First-principles data

Crystal, Symmetry, Case, experiment, Method, Remark, Result
In4Ga3AlN8, "Pm, No. 6", -1% biaxial strain in the (001) plane, -, GFN1-xTB (tight binding), -, strain energy 1.194 meV/atom; mean biaxial stress (tension positive) -1.310 GPa
α-quartz silicon(IV) oxide, -, "+1% biaxial strain in the (0001) plane, other dimensions held", -, LDA, doubtful, hole effective mass m_h* harmonically averaged over directions 3.118 m₀
NaBiSe2, R-3m, -, -, PBE, -, calculated bandgap energy 1.08 eV
GeSi3O8, "Pmmm, No. 47", -0.5% uniaxial strain along [001], -, PBEsol, -, electron effective mass m* 0.43 m₀
Sb2SSeI2, -, "two-dimensional structure, +1.5% biaxial strain in its plane", -, HSE06@PBE, -, electron affinity (EA) 4.20 eV
Al2CS, R3m, -3.6% biaxial strain in the (0001) plane, -, HSE06@PBE, -, calculated minimum direct band gap 2.616 eV
CrTaC2, R-3m, spins alternating (0001) planes, -, PBE, -, DOS near E_F (about ±0.4 eV) 0.415 states/eV per atom; highest spin moment of any atom 2.340 Bohr magnetons; total energy with respect to the ferromagnetically initialized calculation 13.95 meV per Cr atom
B2 CoFe, -, -1% uniaxial strain along [110], unstrained CoFe (Pm-3m): volume = 11.66 Å³/atom (diffraction), PBEsol, -, V/N 11.0 Å3/atom
CdZnF4, "I4_1/a, No. 88", -, -, PBE, -, V/N 13.2 Å3/atom
Sc2HfO5, "Cmc2_1, No. 36", -3.6% uniaxial strain along [100], -, PBEsol, -, strain energy 11.35 meV/atom; applied uniaxial stress (σ > 0 for tension) -7.363 GPa
rutile GeO2, P42/mnm, started as Pnnm, volume = 9.21 Å³/atom (diffraction), PBE+D3(BJ), -, V/N 9.6 Å3/atom
Ni2PI, "Cm, No. 8", +1.2% biaxial strain in the (001) plane, -, PBE+SOC, -, DOS near E_F (about ±0.2 eV) 0.688 states/eV per atom
beta-Si3N4, P63/m, +1.2% uniaxial strain along [1-100], -, PBEsol, -, hole effective mass m_h* harmonically averaged over directions 1.026 m₀; strain energy 1.439 meV/atom; applied uniaxial stress (σ > 0 for tension) 3.805 GPa
SnSi7, "Pm, No. 6", +1% biaxial strain in the (001) plane, -, PBEsol, -, lattice constant a 6.547 Å; b-axis lattice constant 3.955 Å; lattice parameter c 6.765 Å; D_calc 2.989 g cm⁻³; mean nearest-neighbour distance 2.384 Å; distance from silicon to the closest atom in its first coordination shell 2.318 Å
Ti2CSn MAX phase, "P6_3/mmc, No. 194", +0.8% biaxial strain in the (0001) plane, -, PBEsol, without LO-TO splitting, highest Γ-point phonon frequency 618 cm⁻¹
Cd2ZnS2Se, "Imm2, No. 44", "-3.6% uniaxial strain along [010], other dimensions held", -, PBEsol, -, lowest ω_opt(Γ) (< 0 if imaginary) 47.81 cm⁻¹